DFT results

[DFT (PBEsol)] In2GaSe3, sheet, -1% uniaxial strain along a shortest lattice vector: lattice constant a = 3.870 Å, lattice constant b = 20.41 Å, mean distance to the nearest neighbour = 2.547 Å, height between the outermost atoms = 5.535 Å, shortest distance from Ga to its first shell of neighbours = 2.456 Å, longest distance from Ga to its first shell of neighbours = 2.485 Å
[PET-OMat-S (machine-learned potential)] gold thallium oxide (AuTlO2) in R-3m: volume = 15 Å³ per atom
[DFT (PBEsol)] Ni3Fe in I4/mmm: volume = 11 Å³ per atom; vs experimental value: Ni3Fe (Pm-3m): volume 11.14 Å³/atom (diffraction)
[PBE+U] sodium cobalt chromium fluoride (Na2CoCrF7) in C2/m: formation energy = -2.9 eV per atom